Calculated properties

Calculations on the orthorhombic Co1 Pd1(100) surface in Pmmn, No. 59 (9.2 Å film) with MEAM (force field) yield an E_surf of 2.03 J m-2. With DFT (PBE), we obtain for wolframite-type InVO4 in P2/c an enthalpy of formation of -1.97 eV atom⁻¹. With PET-OMAD-S+D3(BJ) (machine-learned potential), we obtain for monoclinic Ga3 Se1 Te2 in C2/m, No. 12 an enthalpy of formation of -0.33 eV atom⁻¹. With DFT (PBEsol), we obtain for orthorhombic barium metatantalate (BaTa2O6) in Pbam, No. 55 a hole conductivity effective mass (directional harmonic mean) of 1.732 mₑ, an arithmetic mean of the Voigt and Reuss shear moduli of 67.84 GPa and a Young's modulus E in the Hill approximation of 173.9 GPa. With PET-OMat-S (machine-learned potential), we obtain for a (101)-oriented surface of tetragonal dicobalt boride (Co2B) in I4/mcm, No. 140 (8.0 Å film) an E_surf of 2.67 J m-2. With revTPSS, we obtain for monoclinic nickel trialuminide (NiAl3) in C2/m, No. 12 an electronic density of states near the Fermi level (within about 0.4 eV) of 0.351 states/eV per atom. Calculations on the trigonal ordered CdSe0.5Te0.5(11-20) surface in P3m1, No. 156 (11.1 Å film) with DFT-LDA yield an E_vac − E_CBM of 4.23 eV. With MACE-MPA-0 (machine-learned potential), we obtain for monoclinic Nb1 S4 Sn1 in P2/m, No. 10 (remark: doubtful: it includes the strain energy of another functional's geometry) an enthalpy of formation of -0.60 eV atom⁻¹. Calculations on monoclinic Ba2 Cl3 Mg2 P3 Sr2 in Cm, No. 8 with r2SCAN meta-GGA yield an average electron effective mass of 0.30 mₑ. With DFT (PBEsol), we obtain for the tetragonal ordered Ba0.5Sr0.5ZrO3(100) surface in I-42m, No. 121 (5.8 Å film) an E_surf of 1.01 J m-2. Calculations on the hexagonal Hf1 Mo1 N2(11-20) surface in P-6m2, No. 187 (10.8 Å film) with DFT (PBE) yield an electronic density of states near the Fermi level (within about 0.2 eV) of 0.594 states/eV per atom. With PET-MAD-S 1.6+D3(BJ) (machine-learned potential), we obtain for monoclinic ordered W0.5Mo0.5S2 in Cm, No. 8 a volume per atom of 17.8 Å³/atom. Calculations on the (11-20) surface of L11 PtCu in R-3m (6.8 Å film) with DFT (PBE) yield a vacuum work function of 4.67 eV. With DFT (PBE), we obtain for the monoclinic Al4 Ni3(001) surface in C2/m, No. 12 (4.6 Å film) an E_surf of 1.28 J m-2. Calculations on the monoclinic C3 Ge2 Si5(100) surface in C2, No. 5 (7.6 Å film) with DFT (PBEsol) yield an E_vac − E_CBM of 4.34 eV. With DFT (PBEsol), we obtain for trigonal Al1 Ga5 N6 in P31m, No. 157 an a of 5.488 Å and a lattice constant c of 5.156 Å. As measured, bulk TiO2 (anatase, I41/amd) has a smallest direct gap of 3.5 eV. Calculations on the columbite titanium dioxide(100) surface (11.3 Å film) with WC yield a calculated minimum direct band gap of 2.500 eV. With PET-OMat-S (machine-learned potential), we obtain for a neutral phosphorus vacancy (Vac_{P}) in tetragonal Br1 Mg1 P1 V1 in P4/mmm, No. 123 (32-atom cell, from the pure elements) a formation enthalpy of 2.22 eV. With DFT (PBE), we obtain for GeSiN2O in Cm (remark: doubtful: it includes the strain energy of another functional's geometry) an enthalpy of formation of -1.07 eV atom⁻¹. Calculations on the orthorhombic O4 Ti1 V1(010) surface in Cmmm, No. 65 (9.8 Å film) with DFT (PBEsol) yield a mean nearest-neighbour distance of 1.874 Å, a film thickness (nucleus to nucleus) of 8.871 Å and a min. internuclear distance of 1.782 Å. Calculations on the tetragonal In1 Ti1(110) surface in P4/mmm, No. 123 (4.2 Å film) with DFT (PBEsol) yield a mean nearest-neighbour distance of 2.866 Å, a film thickness (nucleus to nucleus) of 2.350 Å and a min. internuclear distance of 2.776 Å. With DFT (PBEsol), we obtain for orthorhombic Ga1 Sb1 Se1 Te2 in Imm2, No. 44 (remark: doubtful) an electronic density of states near the Fermi level (within about 0.4 eV) of 0.371 states/eV per atom. With MACE-MPA-0 (machine-learned potential), we obtain for cubic C4 Si1 Ta3 in P-43m, No. 215 a volume per atom of 12.9 Å³/atom. As measured, Al4 Li9 (C2/m) has a volume of 17.16 Å³/atom (298 K, diffraction). Calculations on monoclinic Al4 Li9 in C2/m, No. 12 with PET-OMat-S (machine-learned potential) yield a volume per atom of 16.5 Å³/atom.